Calculated properties

| compound | space group | case | theory | remark | result | expt. |
|---|---|---|---|---|---|---|
| tetragonal Ru4Zr5Sc | P4/mmm, tetragonal | hafnium incorporated on the zirconium sublattice (site 3 of 3), 1-in-20 replacement | r2SCAN | - | electronic density of states near the Fermi level (within about 0.4 eV) 0.710 states/eV per atom | - |
| (100) tetragonal Ga2AgSc2 surface | P4/mbm, tetragonal | 6.7 Å thick | HSE06 | - | electronic density of states near the Fermi level (within about 0.2 eV) 0.734 states/eV per atom | - |
| monoclinic GaFe2 | P2_1/m, monoclinic | - | HSE06 | - | calculated band gap 0.00 eV | - |
| orthorhombic AlPd5Pt2 | Pbam, orthorhombic | neutral palladium on the aluminum site, 32-atom cell, μ_i = μ_i(pure element) | PBEsol | - | energy of formation 2.62 eV | - |
| triclinic In3Al3PAs5 | P1, triclinic | - | r2SCAN | - | calculated band gap 1.42 eV | - |
| Y6AuSe5 | C2/m | - | SOGGA | doubtful: it includes the strain energy of another functional's geometry | E_form -1.69 eV per atom | - |
| (100) tetragonal Ni2Co5Fe surface | I4/mmm, tetragonal | 6.9 Å thick | HSE06 | doubtful: it includes the strain energy of another functional's geometry | surface energy σ 1.87 J m⁻² | - |
| Rb2PdO2 | Immm | (010) surface, 12.3 Å film | HSE12s | - | calculated lowest direct bandgap 2.055 eV | - |
| rhombohedral AlGa2InO6 | R-3, rhombohedral | - | PBEsol+D3 | - | calculated band gap 2.70 eV | - |
| tetragonal InPd6Fe | P4/mmm, tetragonal | thallium incorporated on the indium sublattice, 1-in-4 replacement | OFR2 | doubtful: it includes the strain energy of another functional's geometry | substitution energy E_sub 1.00 eV | - |
| GaInO3 II | - | lutetium incorporated on the indium sublattice, 1-in-6 replacement | DD-RSH-CAM+SOC | - | calculated largest E_g near the Fermi energy 4.846 eV; calculated electronic gap between occupied and empty levels 4.846 eV | undoped GaInO3 (β-Ga2O3 type, C2/m): band gap = 3.3 eV (approximate) |
| orthorhombic NiZrSi | Imm2, orthorhombic | neutral zirconium self-interstitial, 24-atom cell, μ_i = μ_i(pure element) | PBEsol | - | energy of formation 4.25 eV | - |
| trigonal Al8LaMg3 | P3, trigonal | neutral magnesium on the aluminum site (site 2 of 4), 36-atom cell, μ_i = μ_i(pure element) | r2SCAN+SOC | - | energy of formation 0.42 eV | - |
| MgCdTeSe | Cc | - | r2SCAN | - | bulk elastic modulus 44 GPa | - |
| tetragonal PdRh2Ti3 | P4/mmm, tetragonal | - | MACE-MPA-0 (machine-learned potential) | - | elastic stiffness coefficient c44 50.67 GPa; Poisson's ratio (Voigt–Reuss–Hill average) 0.382; polycrystalline longitudinal sound velocity 5.245 km/s; S-wave velocity of the polycrystalline material 2.288 km/s; θ_D^el 310.5 K | - |
| (010) monoclinic Ti2Zr2C3 surface | C2/m, monoclinic | 8.1 Å thick | HSE06 | - | WF 3.05 eV | - |
| monoclinic Zn5MgCd2Te8 | Cm, monoclinic | - | HSE06 | - | calculated band gap 1.99 eV | - |
| cubic ZnNi4U | F-43m, cubic | copper incorporated on the zinc sublattice, 1-in-4 replacement | PBEsol+SOC | - | substitution energy E_sub 0.22 eV | - |
| monoclinic Ga2AlIr2La2 | Cm, monoclinic | - | r2SCAN | - | V/N 20.8 Å^3/atom | - |
| (100) tetragonal Sn2GaZr5 surface | I4/mcm, tetragonal | 11.1 Å thick | r2SCAN | - | surface energy σ 1.66 J m⁻² | - |
| monoclinic SnAuPt4 | P2_1/m, monoclinic | - | PBEsol | - | lowest zone-centre optic mode frequency (negative when imaginary) 46.07 1/cm | - |
| BaAgBi | P4/nmm | - | PBEsol | - | V/N 31.7 Å^3/atom | BaAgBi (P63/mmc): volume = 32.39 Å³/atom (diffraction) |
| (11-20) rhombohedral InZnPtBa surface | R3m, rhombohedral | 4.5 Å thick | HISS+SOC | - | electronic density of states near the Fermi level (within about 0.2 eV) 0.649 states/eV per atom | - |
| hexagonal In2Pd4CaSr | P-6m2, hexagonal | neutral indium vacancy, periodic cell with 32 atoms | mBEEF | - | electronic density of states near the Fermi level (within about 0.4 eV) 0.422 states/eV per atom | - |
| (100) orthorhombic Pt2Ca2Ge surface | Fdd2, orthorhombic | 9.7 Å thick | HSE06 | - | calculated band gap 0.00 eV | - |
| monoclinic Ag2SiSeTe2 | Cm, monoclinic | tin incorporated on the silicon sublattice, 1-in-6 replacement | mBJ | - | calculated largest E_g near the Fermi energy 0.673 eV; calculated electronic gap between occupied and empty levels 0.673 eV | - |
| (101) tetragonal TlNaO2 surface | I4_1/amd, tetragonal | 8.5 Å thick | HSE06 | - | VBM depth below vacuum 5.44 eV | - |
| PtNi2 | C2/m | (010) surface, 5.5 Å film | r2SCAN | - | electronic density of states near the Fermi level (within about 0.2 eV) 1.195 states/eV per atom; spin polarization around the Fermi energy -71.56 %; largest atomic spin magnetic moment 0.982 μB | - |
| tetragonal Mg2NaKP2 | P4mm, tetragonal | neutral magnesium self-interstitial, 24-atom cell, μ_i = μ_i(pure element) | PBEsol | - | energy of formation 2.50 eV | - |
| triclinic CdHf5Si4 | P1, triclinic | dopants close together | r2SCAN | - | shortest Cd–Cd distance 3.198 Å | - |
| triclinic Sn2Pb5Se7 | P-1, triclinic | antimony incorporated on the tin sublattice, 1-in-4 replacement | PBEsol | - | substitution energy E_sub 0.90 eV | - |
| monoclinic Zr2Hf2S5Te3 | Pm, monoclinic | 2D sheet, number of layers: 3 | r2SCAN+D3(BJ)-ATM | - | electronic density of states near the Fermi level (within about 0.2 eV) 0.111 states/eV per atom | - |